Compound & Space group & Case & Theory & Result & experiment \\
\hline
Al3 Ga4 N8 Sc1 & Pm & ε_[100] = -3%, uniaxial & r²SCAN & electron effective mass 0.27 m_0 & - \\
N6 Ti5 Zr1 & C2/m & +2% biaxial strain parallel to (001), zero out-of-plane strain & r²SCAN & calculated band gap Eg 0.00 eV & - \\
In3 La1 & Pm-3m & - & GGA-PBE & νH 0.269; longitudinal wave speed cL in a polycrystal 3.391 km/s; transverse wave speed cT in a polycrystalline solid 1.907 km/s; θD from the mean sound velocity 209.2 K & Debye temperature = 194 K (calorimetric, specific heat at 1.5-4.2 K) \\
Os & P63/mmc & +2% biaxial strain in the (11-20) plane & GGA-PBE & lowest optical phonon frequency at Γ (imaginary shown as negative) 150.2 cm-1 & - \\
magnesium metagermanate (MgGeO3) & C2/m & - & GGA-PBEsol & shortest bond length from Ge to its first coordination sphere 1.738 Å; maximum distance from Ge to its first-shell neighbors 1.738 Å & - \\
cubic Ba2BiTaO6 & Fm-3m & -0.8% biaxial strain in the (001) plane & GGA-PBE & calculated band gap Eg 2.65 eV & Ba2BiTaO6 (R-3): band gap = 3.2 eV (film, 40 nm, optical absorption) \\
B2 CoFe & Pm-3m & - & MEAM (force field) & energy per atom referenced to the CuPt-type structure 24.19 meV per atom & - \\
Ba1 O6 Sr1 Ti1 Zr1 & Pmm2 & ε_[001] = -1.5%, uniaxial & vdW-DF-C09 & V/N 13.3 Å^3/atom & - \\